DFT results

[SevenNet-l3i5 (machine-learned potential)] WMoCuAl5 (P4/mmm), -3% (110) biaxial strain: volume = 14.3 Å³/atom
[PBE+D3(BJ)] W3VS7Se (P3m1), -2.4% (0001) biaxial strain: volume = 16.7 Å³/atom
[GFN1-xTB (tight binding)] ZrSSe (R3m) (remark: doubtful: it relaxed to a cell whose proportions differ from the given one's by over 8%): volume = 22.3 Å³/atom
[GGA-PBE] AgCuAl2 (P-6m2): volume = 15.4 Å³/atom
[GGA-PBE] fluorite-type PtSn2: volume = 23.8 Å³/atom [lab value: volume = 22.25 Å³/atom (diffraction)]
[GGA-PBEsol] SrHfO3 (strontium hafnate) (Pnma): volume = 13.4 Å³/atom
[vdW-DF-cx] HfW3C2 (P63/mmc), -2% biaxial strain in the (0001) plane: volume = 13.0 Å³/atom
[DFT-LDA] AuTlSe2 (I-4m2): volume = 23.6 Å³/atom
[GGA-PBEsol] Ti2W3CN4 (P3m1), -1.5% biaxial strain in the (0001) plane: volume = 9.7 Å³/atom
[PET-OMat-S (machine-learned potential)] Nb3W4Mo (Cmm2), -1% biaxial strain in the (001) plane: volume = 16.7 Å³/atom
[PET-OMat-S (machine-learned potential)] GeSb2S2Te2 (Imm2): volume = 29.2 Å³/atom
[GGA-PBEsol] ordered Cd0.5Zn0.5SnO3 (R3), -0.75% (10-10) biaxial strain: volume = 12.1 Å³/atom
[GGA-PBEsol] AlB2-type HfB2 (P6/mmm), +1.5% uniaxial strain along [0001]: volume = 9.8 Å³/atom [lab value: unstrained HfB2 (P6/mmm): volume = 9.90 Å³/atom (diffraction)]
[DFT-LDA] AlB3N4 (P-4m2), +3% (110) biaxial strain: volume = 7.0 Å³/atom
[GGA-PBE] ordered Sn0.5Si0.5O2 (F-43m): volume = 22.9 Å³/atom
[PET-OMat-S (machine-learned potential)] Ta4NbCrC4 (C2/m): volume = 12.5 Å³/atom
[GGA-PBE] TiBiAl2O6 (R32): volume = 10.4 Å³/atom
[CHGNet 0.3.0 (machine-learned potential)] KScTi2O6 (I-42m), pressurized to 12 GPa: volume = 10.6 Å³/atom
[SevenNet-0 (machine-learned potential)] CuO (P42/mmc), +3% biaxial strain in the (100) plane: volume = 11.4 Å³/atom [lab value: unstrained CuO (C2/c): volume = 10.11 Å³/atom (diffraction)]
[GGA-PBE] cubic perovskite SrNbO3 (Pm-3m), -2.4% biaxial strain in the (001) plane: volume = 13.0 Å³/atom [lab value: unstrained SrNbO3 (Pnma): volume = 13.07 Å³/atom (diffraction)]
[GGA-PBEsol] Ca3Ag3PAs2 (P-6), +1.2% (0001) biaxial strain: volume = 20.4 Å³/atom
[SevenNet-0 (machine-learned potential)] ScBi2FeO6 (R3), -1% (0001) biaxial strain: volume = 13.3 Å³/atom
[GGA-PBE] L12 Ni3Pt, +0.75% (001) biaxial strain: volume = 12.3 Å³/atom
[r²SCAN] Pt2AgZn (Pmmm), +1% (100) biaxial strain: volume = 15.4 Å³/atom
[r²SCAN] cubic tantalum carbide: volume = 11.1 Å³/atom [lab value: volume = 11.04 Å³/atom (diffraction)]
[PET-MAD-S 1.6 (machine-learned potential)] ordered Si0.875Ge0.125 (P-43m), -2.4% (001) biaxial strain: volume = 19.9 Å³/atom
[GGA-PBEsol] Ru2CoNi2Si10 (R3m), at 4 GPa: volume = 13.3 Å³/atom
[GGA-PBEsol] NaCuO (P4/mmm): volume = 14.0 Å³/atom [lab value: NaCuO (I4/m): volume = 15.31 Å³/atom (diffraction)]
[GGA-PBEsol] Ni4Cd3Si3 (Pm): volume = 14.5 Å³/atom
[PET-MAD-S 1.6 (machine-learned potential)] Y2CuGa8 (P4/mmm), -0.5% uniaxial deformation along [100]: volume = 18.4 Å³/atom
[PET-OMAD-S (machine-learned potential)] InSbPAs (Pmm2): volume = 22.2 Å³/atom
[MACE-MPA-0 (machine-learned potential)] ordered Sc0.25Ga0.5Al0.25N (Cmm2): volume = 9.9 Å³/atom